First-principles data

We ran PET-MAD-S 1.6 (machine-learned potential) on orthorhombic LaPdZn (Pnma, No. 62) and found that its VRH shear modulus G is 18.74 GPa, its VRH-averaged elastic modulus E is 51.64 GPa, its ν (Hill average) is 0.378, its vL (polycrystal) is 3.451 km/s, its vt (polycrystal) is 1.530 km/s and its θD from the mean sound velocity is 184.9 K. When a Zr-on-Nb substitution in monoclinic NbMoAl6 (C2/m, No. 12) (1 out of 4) is calculated with HSE, the average DOS within approximately ±0.4 eV of the Fermi level is 0.121 states/eV per atom, the spin polarization near EF is 29.80 %, the net spin magnetisation per cell is 2.381 Bohr magnetons and the maximum local spin moment is 0.547 Bohr magnetons. When a Si-on-Sn substitution (site 3 of 3) in triclinic Sn3Ge4 (P-1, No. 2) (1 out of 12) is calculated with r²SCAN, the lattice parameter a is 4.259 Å, the unit cell dimension b is 7.367 Å, the cell parameter along the c axis is 12.79 Å, the average nearest-neighbor distance at the 4-coordinate dopant site is 2.455 Å and the relative change in volume per atom is -2.170 %. When the (11-20) rhombohedral Ag6Cu surface (R-3, No. 148) (7.5 Å thin film) is calculated with HSE (remark: doubtful), the work function is 3.9 eV. When an Ir-on-Si substitution in cubic CaSiO3 perovskite (Pm-3m, No. 221) (1 out of 7) is calculated with HSE, the theoretical widest band gap in the vicinity of the Fermi level is 2.774 eV, the theoretical energy gap between occupied and unoccupied states is 1.424 eV, the net spin magnetisation per cell is 1 Bohr magnetons and the maximum local spin moment is 0.633 Bohr magnetons. We ran r²SCAN on a neutral W-site vacancy (6-fold site) in trigonal Nb2WAlC2 (P3m1, No. 156) (48 atoms per supercell) and found that its average DOS within approximately ±0.4 eV of the Fermi level is 0.331 states/eV per atom. When the neutral Ge self-interstitial in orthorhombic Sr3Cu2Ge3 (Cmcm, No. 63) (32 atoms per supercell) is calculated with r²SCAN+D3(BJ), the average DOS within approximately ±0.4 eV of the Fermi level is 0.463 states/eV per atom. We ran HSE on the (001) surface of SnO2 (Pnma) (5.6 Å film) and found that its theoretical VBM–CBM gap is 2.9 eV. Experimentally, bulk SnO2 (rutile, P42/mnm) has a band gap of 3.8 eV (powder, UV-vis-NIR diffuse reflectance). When the (110) orthorhombic CoPt3 surface (Pmmm, No. 47) (4.4 Å thin film) is calculated with HSE, the maximum local spin moment is 2.542 Bohr magnetons. When the (110) tetragonal VSnO4 surface (I41md, No. 109) (9.2 Å thin film) is calculated with HSE (remark: doubtful: it includes the strain energy of another functional's geometry), the E_surf is 1.1 J/m². We ran OFR2 on a Re-on-Si substitution in 1T-SiTe2 (1 out of 9) (remark: doubtful: it includes the strain energy of another functional's geometry) and found that its ΔE_sub is 0.0 eV. When the (11-20) surface of PdCuSn2 (P-3m1) (4.1 Å film) is calculated with GGA-PBEsol (remark: doubtful), the work function is 4.4 eV. When monoclinic Cs2Al2P2S (C2/m, No. 12) is calculated with GGA-PBEsol, the hole effective mass (harmonic mean over directions) is 0.612 m_e, the VRH shear modulus G is 20.30 GPa, the VRH-averaged elastic modulus E is 49.91 GPa, the ν (Hill average) is 0.230 and the vL (polycrystal) is 3.999 km/s. When Ir5CuAl4 (P4/mmm) is calculated with SevenNet-0 (machine-learned potential), the frequency of the lowest Γ-point optical mode (negative values denote imaginary frequencies) is 46.20 cm⁻¹. We ran HSE on neutral antisite Cs on the Rb sublattice in cubic CsRbHgTe (F-43m, No. 216) (32-atom supercell, referenced to the pure elements) and found that its formation energy is -0.1 eV. We ran HSE on a Cl-on-C substitution in orthorhombic Al4CO4 (Cmc21, No. 36) (1 out of 4) and found that its lattice parameter a is 5.676 Å, its unit cell dimension b is 8.676 Å, its cell parameter along the c axis is 9.325 Å, its average nearest-neighbor distance at the 4-coordinate dopant site is 2.498 Å and its relative change in volume per atom is 2.814 %. When Li4Sr2AsPH2 (Amm2) is calculated with PET-OMAD-S (machine-learned potential), the vt (polycrystal) is 3.135 km/s and the θD from the mean sound velocity is 405.0 K. When the (110) tetragonal TiWCr2N2 surface (P4mm, No. 99) (6.2 Å thin film) is calculated with r²SCAN+rVV10, the average DOS within approximately ±0.2 eV of the Fermi level is 0.560 states/eV per atom. When the (10-10) trigonal Pt2In3 surface (P-3m1, No. 164) (3.9 Å thin film) is calculated with r²SCAN, the E_surf is 1.3 J/m². When orthorhombic CuPS (Pnma, No. 62) is calculated with HSE (remark: doubtful), the theoretical VBM–CBM gap is 0.5 eV. When a Cr-on-Rh substitution in tetragonal RhSn2 (I4/mcm, No. 140) (1 out of 8) is calculated with GGA-PBEsol, the average DOS within approximately ±0.4 eV of the Fermi level is 0.431 states/eV per atom, the spin polarization near EF is -4.74 % and the maximum local spin moment is 2.559 Bohr magnetons. When tetragonal K2PtI4 (P4/mmm, No. 123) is calculated with MACE-MPA-0+D3(BJ) (machine-learned potential), the ΔHf is -1.1 eV per atom. We ran PET-OMat-S (machine-learned potential) on a Bi-on-Te substitution in rhombohedral CsLaTe2 (R-3m, No. 166) (1 out of 14) and found that its ΔE_sub is 2.6 eV. When the (11-20) trigonal LaSc2NO2 surface (P-3m1, No. 164) (4.8 Å thin film) is calculated with GGA-PBEsol, the average DOS within approximately ±0.2 eV of the Fermi level is 0.527 states/eV per atom. We ran TASK on Pb substituting for In in K2NaInSb2 (Cmce) (1 in 4) (remark: doubtful) and found that its net spin magnetisation per cell is 1 Bohr magnetons. When Fe substituting for Nb in A15 Nb3Ge (Pm-3n) (1 in 24) is calculated with OFR2 (remark: doubtful: it includes the strain energy of another functional's geometry), the ΔE_sub is 0.4 eV. When the (001) tetragonal Ir5Rh4 surface (I4/mmm, No. 139) (5.7 Å thin film) is calculated with HSE (remark: doubtful: it includes the strain energy of another functional's geometry), the E_surf is 3.1 J/m². When the (001) tetragonal Ta5Sb4 surface (I4/m, No. 87) (3.5 Å thin film) is calculated with r²SCAN, the average DOS within approximately ±0.2 eV of the Fermi level is 0.897 states/eV per atom. We ran HSEsol+SOC on the (010) orthorhombic Ag2SiTe3 surface (Imm2, No. 44) (19.4 Å thin film) (remark: doubtful: the gap is so narrow that the bands may be crossed or inverted) and found that its theoretical VBM–CBM gap is 0.1 eV. When a Cu-on-Sn substitution in monoclinic SnGe5SeTe5 (Pm, No. 6) (1 out of 4) is calculated with r²SCAN, the lattice parameter a is 7.902 Å, the unit cell dimension b is 4.161 Å, the cell parameter along the c axis is 10.27 Å, the average nearest-neighbor distance at the 6-coordinate dopant site is 3.045 Å and the relative change in volume per atom is -0.983 %. We ran GGA-PBEsol on monoclinic SrFeN2 (P21/c, No. 14) and found that its ΔHf is -0.6 eV per atom. We ran HSE on the (11-20) rhombohedral Mn2AuC surface (R-3m, No. 166) (4.3 Å thin film) (remark: doubtful) and found that its work function is 4.1 eV.